Within GGA-PBEsol, Cu8Ag4RhNiCo2 in P4mm is found to have a heat of formation of 0.23 eV/atom. PtTe in R-3m was studied in PBE+D3(BJ), where its heat of formation equals -0.32 eV/atom. MoWS3Se in Cm was studied in PET-MAD-S 1.6+D3(BJ) (machine-learned potential), where its heat of formation equals -0.96 eV/atom. PbMgO2 in P4/nmm was studied in LAK (remark: doubtful: it includes the strain energy of another functional's geometry), where its heat of formation equals -2.01 eV/atom. Within SCAN, NbS2Br2 in C2/m (remark: doubtful: it includes the strain energy of another functional's geometry) is found to have a heat of formation of -1.05 eV/atom. Within RPBE, NiLaSi in I4_1md (remark: doubtful: it includes the strain energy of another functional's geometry) is found to have a heat of formation of -0.72 eV/atom. PtPd3Ni2Si3 in Amm2 was studied in GGA-PBEsol, where its heat of formation equals -0.72 eV/atom. NiRuHf2 in P4/mmm was studied in MACE-MPA-0 (machine-learned potential), where its heat of formation equals -0.60 eV/atom. NbTiO4 in Cmmm was studied in MACE-MPA-0 (machine-learned potential), where its heat of formation equals -2.89 eV/atom. Within PW91, TiZrC in R3m (remark: doubtful: it includes the strain energy of another functional's geometry) is found to have a heat of formation of -0.69 eV/atom. Zr2SrBaO6 in I-42m was studied in AM05 (remark: doubtful: it includes the strain energy of another functional's geometry), where its heat of formation equals -3.41 eV/atom. Experimentally, SiO2 (P41212) has a formation enthalpy of -908.3 kJ/mol (298 K). alpha-cristobalite SiO2 was studied in SevenNet-l3i5 (machine-learned potential), where its heat of formation equals -2.80 eV/atom.